| formula | symmetry | case | functional | computed band gap [eV] | lab value |
|---|---|---|---|---|---|
| ordered Hf0.5Zr0.5Se2 | P-4m2 | - | HSE06@PBE | 1.08 | - |
| PtNiGeSi | Pmn21 | +2.4% biaxial strain in the (100) plane | GGA-PBE | 0.00 | - |
| WS2 | P6_3/mmc | +0.75% axial strain in the [1-100] direction | HSE06@PBE | 1.33 | unstrained WS2 (layer-type, P63/mmc): band gap 1.35 eV |
| MnFe2Pt9 | P4/mmm | - | LDA (VWN) | 0.00 | - |
| Ge2SSe | Pmn21 | - | HSE06@PBE | 1.58 | Ge2SSe (alloy, Pnma): band gap 1.28 eV (optical absorption) |
| V3CB2 | Amm2 | - | optB88-vdW | 0.00 | - |
| BaSrTi2O6 | Amm2 | ε_biax = -2.4% in the (001) plane | r²SCAN | 2.45 | Ba0.5Sr0.5TiO3 (alloy, Pm-3m): optical gap 3.96 eV (film) |
| Li4SrSe2I2 | P4/mmm | - | PBE+D3 | 2.21 | - |
| In3GaSe4 | Cmmm | +3% uniaxial strain along [001], other dimensions held | r²SCAN | 0.00 | - |
| rutile GeO2 | P42/mnm | +2% biaxial strain in the (001) plane | revPBE+D3 | 0.67 | unstrained GeO2 (rutile, P42/mnm): band gap 4.68 eV (10 K, optical absorption) |
| monoclinic ZrO2 | - | ε_biax = +1% in the (001) plane | GGA-PBEsol | 3.56 | unstrained ZrO2 (P21/c): band gap 5.5 eV |
| In4Ga3As3Sb4 | Cm | - | GGA-PBEsol | 0.00 | - |